Computed values

Calculations on SrPbZr2O6 in Pmm2 with WC (remark: doubtful: it includes the strain energy of another functional's geometry) yield a formation energy from the elements of -2.95 eV/atom. With r2SCAN+D3(BJ), we obtain for trigonal Bi2 Mg2 Sr1 in P-3m1, No. 164 a formation energy from the elements of -0.74 eV/atom. Calculations on hexagonal Al3 C5 Hf3 in P6_3/mmc, No. 194 with DFT (PBEsol) yield a formation energy from the elements of -0.62 eV/atom. Calculations on hexagonal Co3 La7 in P6_3mc, No. 186 with MACE-MPA-0 (machine-learned potential) yield a formation energy from the elements of -0.13 eV/atom. Calculations on cubic Au7 V1 in Fm-3m, No. 225 with DFT (PBEsol) yield a formation energy from the elements of 0.06 eV/atom. With PET-OMat-S (machine-learned potential), we obtain for cubic Ag1 Zn1 in Fd-3m, No. 227 a formation energy from the elements of -0.01 eV/atom. Measurements on Ag1 Zn1 (Pm-3m) find a formation enthalpy of -13 kJ/mol. With PET-OMat-S (machine-learned potential), we obtain for trigonal Al3 Ga1 In2 Sb6 in P3m1, No. 156 a formation energy from the elements of -0.11 eV/atom. Calculations on orthorhombic ordered TaW0.5Mo0.5Al6 in Pmmm, No. 47 with PET-OMAD-S (machine-learned potential) yield a formation energy from the elements of -0.26 eV/atom. Calculations on trigonal Hf3 Mo1 N6 Nb2 in P-3m1, No. 164 with WC yield a formation energy from the elements of -1.66 eV/atom. With MS2, we obtain for cubic Cd1 Ni2 Ru1 in Fm-3m, No. 225 a formation energy from the elements of 0.33 eV/atom. With DFT (PBEsol), we obtain for trigonal ordered Si0.5Ge0.5 in P3m1, No. 156 a formation energy from the elements of 0.02 eV/atom. With PET-OMat-S (machine-learned potential), we obtain for Sn2GeSi3N8 in Pm a formation energy from the elements of -0.38 eV/atom. Calculations on rhombohedral Ni3 Pb1 S2 Sn1 in R-3m, No. 166 with RPBE yield a formation energy from the elements of -0.29 eV/atom. With DFT (PBEsol), we obtain for orthorhombic tantalum pentoxide (Ta2O5) in Cmmm, No. 65 (relaxed from Cmmm) a formation energy from the elements of -2.90 eV/atom. As measured, Ta2O5 (phase not stated) has a formation enthalpy of -2090 kJ/mol (298 K). With DFT-LDA, we obtain for rhombohedral Bi2 Ge1 Pb1 in R3m, No. 160 a formation energy from the elements of 0.18 eV/atom. Calculations on triclinic Ru1 Sb4 in P-1, No. 2 with PET-OMAD-S (machine-learned potential) yield a formation energy from the elements of -0.05 eV/atom.